{"compound": "TiGe", "space_group": "P63/mmc", "method": "PBEsol", "calculated electronic band gap [eV]": 0.00}
{"compound": "CdCl2-type CdBr2", "space_group": "R-3m", "method": "PBE+D3(BJ)", "unit-cell parameter a [angstrom]": 3.994, "c lattice constant [angstrom]": 18.89, "D_calc [g/cc]": 5.197, "mean distance to the closest neighbouring atom [angstrom]": 2.793, "experimental value": "a = 3.95 Å, density = 5192 kg/m³ (298 K)"}
{"compound": "CrNbCSi", "space_group": "R3m", "method": "MACE-MPA-0 (machine-learned potential)", "ΔHf [eV atom⁻¹]": -0.28}
{"compound": "A-type La2O3", "system": "+0.75% (10-10) biaxial strain", "method": "WC", "remark": "doubtful", "hole effective mass mh* harmonically averaged over directions [m_0]": 1.509}
{"compound": "β-LiAl", "space_group": "Fd-3m", "method": "PBEsol", "lowest zone-center optical phonon frequency (negative if imaginary) [cm⁻¹]": 272.7}
{"compound": "Al4TeSeS2", "space_group": "P3m1", "system": "pressurized to 3 GPa", "method": "LAK", "CBM effective mass [m_0]": 0.65}
{"compound": "α-quartz SiO2", "space_group": "P3221", "method": "PBE0+D4", "calculated electronic band gap [eV]": 8.41, "experimental value": "band gap = 9.0 eV (quartz, approximate)"}
{"compound": "Bi3SbSeTe5", "space_group": "Cm", "method": "r2SCAN", "unit-cell parameter a [angstrom]": 21.35, "lattice parameter b [angstrom]": 4.348, "c lattice constant [angstrom]": 7.538, "D_calc [g/cc]": 7.007, "mean distance to the closest neighbouring atom [angstrom]": 3.019, "β angle of the conventional unit cell [degrees]": 96.77}
{"compound": "In2Ga2Sb3As", "space_group": "Pmm2", "method": "PET-MAD-S 1.6 (machine-learned potential)", "mean atomic volume [Å³/atom]": 30.2}
{"compound": "SnGe", "space_group": "R-3m", "system": "-4.5% biaxial strain in the (11-20) plane", "method": "GFN1-xTB (tight binding)", "E_strained − E_unstrained [meV per atom]": 20.07, "average in-plane stress (tensile positive) [GPa]": -2.242}
{"compound": "AlB5N6", "space_group": "Amm2", "method": "PBE+D3(BJ)", "remark": "doubtful", "hole effective mass mh* harmonically averaged over directions [m_0]": 1.134}
{"compound": "rock-salt PbTe", "system": "+1% strain applied along the [001] axis", "method": "GLLB-SC", "calculated lowest direct band-gap energy E_dir [eV]": 1.592, "experimental value": "unstrained PbTe (rocksalt, Fm-3m): smallest direct gap = 0.32 eV (300 K)"}
{"compound": "RuNi3Si8", "space_group": "C2/m", "system": "pressurized to 4.5 GPa", "method": "revTPSS", "average DOS within approximately ±0.4 eV of the Fermi level [states/eV per atom]": 0.202}
{"compound": "zinc-blende SnC", "space_group": "F-43m", "method": "r2SCAN", "mean atomic volume [Å³/atom]": 16.1}
{"compound": "ThIr2Si2", "space_group": "P4/nmm", "method": "PBEsol", "mean atomic volume [Å³/atom]": 17.0}
{"compound": "ZrSiC2", "space_group": "P63mc", "method": "WC", "calculated lowest direct band-gap energy E_dir [eV]": 0.643}
{"compound": "Au4N3Br2Cl", "space_group": "C2", "system": "-1.5% strain applied along the [100] axis", "method": "r2SCAN", "unit-cell parameter a [angstrom]": 11.28, "lattice parameter b [angstrom]": 5.288, "c lattice constant [angstrom]": 8.149, "D_calc [g/cc]": 8.623, "mean distance to the closest neighbouring atom [angstrom]": 2.156, "distance from nitrogen to the closest atom in its first coordination shell [angstrom]": 1.998}
{"compound": "Hf2TiS3Se3", "system": "ultrathin sheet, both in-plane lattice constants changed by +1%", "method": "HSE06", "remark": "doubtful", "conduction band minimum below the vacuum level [eV]": 4.97}
{"compound": "Li8PbO6", "space_group": "R-3", "method": "WC", "mean atomic volume [Å³/atom]": 9.5, "experimental value": "volume = 9.24 Å³/atom (diffraction)"}
{"compound": "ZnSnO2", "space_group": "P4mm", "method": "PBE+D3", "remark": "doubtful: the cell is unstable against strain in DFT", "stiffness matrix element C44 [GPa]": 0.31, "Hill-averaged Poisson ratio": 0.385}
{"compound": "ordered Zr0.5Hf0.5O2", "space_group": "P-4m2", "system": "-1% (001) biaxial strain", "method": "PBE", "calculated electronic band gap [eV]": 4.34}
{"compound": "BaSnZr2O6", "space_group": "I-42m", "method": "PBEsol", "lowest zone-center optical phonon frequency (negative if imaginary) [cm⁻¹]": -114.5, "average electronic part of the relative permittivity": 6.215, "n∞ (orientational average)": 2.493, "birefringence n∥ − n⊥ relative to the optic axis": 0.029}
{"compound": "Mg3As2", "space_group": "Pn-3m", "system": "+0.8% (001) biaxial strain", "method": "LDA", "mean atomic volume [Å³/atom]": 23.0, "experimental value": "unstrained Mg3As2 (Pn-3m): volume = 22.70 Å³/atom (diffraction)"}
{"compound": "Mg3ZnS3Se", "space_group": "Pmm2", "system": "-2% (001) biaxial strain", "method": "PBEsol", "unit-cell parameter a [angstrom]": 3.902, "lattice parameter b [angstrom]": 7.877, "c lattice constant [angstrom]": 5.768, "D_calc [g/cc]": 2.936, "mean distance to the closest neighbouring atom [angstrom]": 2.400, "distance from sulfur to the closest atom in its first coordination shell [angstrom]": 2.337}
{"compound": "TlAlSSe", "space_group": "R3m", "method": "optB88-vdW", "mean atomic volume [Å³/atom]": 23.0}
{"compound": "MoReS4", "space_group": "R3m", "system": "pressurized to 1.5 GPa", "method": "LDA", "average DOS within approximately ±0.2 eV of the Fermi level [states/eV per atom]": 0.674}
{"compound": "TaMoSb2Cl2", "space_group": "P-6m2", "method": "r2SCAN+rVV10", "average DOS within approximately ±0.2 eV of the Fermi level [states/eV per atom]": 0.571}
{"compound": "WO2Cl", "space_group": "P4/mmm", "system": "+0.8% (001) biaxial strain", "method": "LDA", "calculated electronic band gap [eV]": 0.00}
{"compound": "Mg3CdZn2O6", "space_group": "Cm", "system": "+2.4% biaxial strain in the (001) plane, other dimensions held", "method": "MACE-MPA-0 (machine-learned potential)", "E_strained − E_unstrained [meV per atom]": 10.88, "average in-plane stress (tensile positive) [GPa]": 5.303}
{"compound": "anatase-type SnO2", "space_group": "I41/amd", "method": "LDA", "calculated lowest direct band-gap energy E_dir [eV]": 1.694, "experimental value": "SnO2 (rutile, P42/mnm): band gap = 3.5 eV"}
{"compound": "Mg3ZnO4", "space_group": "Pm-3m", "system": "-0.5% uniaxial strain along [110]", "method": "PBE+U", "E_strained − E_unstrained [meV per atom]": 0.270, "uniaxial stress (tension positive) [GPa]": -1.319}
{"compound": "ordered GaP0.5Sb0.5", "space_group": "P-4m2", "method": "PBE+D4", "mean atomic volume [Å³/atom]": 24.2}